Simulation summary

Within LDA, TiZrO4 (#65) is found to have a formation energy from the elements of -3.55 eV per atom. In experiments on TiZrO4 (alloy, Pbcn), the formation enthalpy is -2024 kJ/mol (298.15 K, oxide-melt solution calorimetry).
SiSn (#194) was studied in PET-MAD-S 1.6 (machine-learned potential), where its formation energy from the elements equals 0.54 eV per atom.
HgIn2Te4 (Ama2) was studied in revTPSS (remark: doubtful: it includes the strain energy of another functional's geometry), where its formation energy from the elements equals -0.24 eV per atom.
Within MACE-MPA-0 (machine-learned potential), Cd6Sb3As (R-3m) is found to have a formation energy from the elements of 0.09 eV per atom.